With DFT-r2SCAN, we obtain for Ta₃Ga₂B₄ [#71] a mean atomic volume of 11.3 Å3/atom.
With DFT-r2SCAN, we obtain for BiZr7W16O64 [P1] a mean atomic volume of 17.7 Å3/atom.
With DFT-r2SCAN, we obtain for Lu₂WO₆ [#13] a mean atomic volume of 11.9 Å3/atom. Measurements on Lu2WO6 (P2/c) find a volume of 11.96 Å³/atom (300 K, diffraction).
Calculations on Ga₂AlS₄ [#164] with r2SCAN+rVV10 yield a mean atomic volume of 20.4 Å3/atom.
With DFT-r2SCAN, we obtain for Si2ON2 [Pbcn] a mean atomic volume of 11.9 Å3/atom. In experiments on Si2ON2 (Cmc21), the volume is 11.81 Å³/atom (diffraction).
Calculations on YPaO4 [Fd-3m] with SCAN yield a mean atomic volume of 12.9 Å3/atom.
With r2SCAN+rVV10, we obtain for BaSrS2 [R-3m] a mean atomic volume of 29.9 Å3/atom.
With DFT-r2SCAN, we obtain for Zr₅ZnPb₃ [#193] a mean atomic volume of 22.0 Å3/atom.
Calculations on CrB-type vanadium monoboride with DFT-r2SCAN yield a mean atomic volume of 9.0 Å3/atom. Experiment gives it a volume of 9.43 Å³/atom (diffraction).
With r2SCAN+rVV10, we obtain for Tl8Al4Si2Te3Se11 [P1] a mean atomic volume of 29.6 Å3/atom.
Calculations on CuMg₃AlTe₅ [#4] with r2SCAN+rVV10 yield a mean atomic volume of 30.8 Å3/atom.
With DFT-r2SCAN, we obtain for Pb [Fm-3m] a mean atomic volume of 31.2 Å3/atom. Experimentally, it has a volume of 30.33 Å³/atom (diffraction).
With DFT-r2SCAN, we obtain for V₁₇Si₄₀ [#1] a mean atomic volume of 13.0 Å3/atom.
With DFT-r2SCAN, we obtain for Ho3Sb5O12 [I-43m] a mean atomic volume of 15.5 Å3/atom.
Calculations on Li₂VF₆ [#148] with r2SCAN+rVV10 yield a mean atomic volume of 10.5 Å3/atom.
Calculations on Zn₂SnSiAs₄ [#121] with HSE06+D3 yield a mean atomic volume of 22.4 Å3/atom.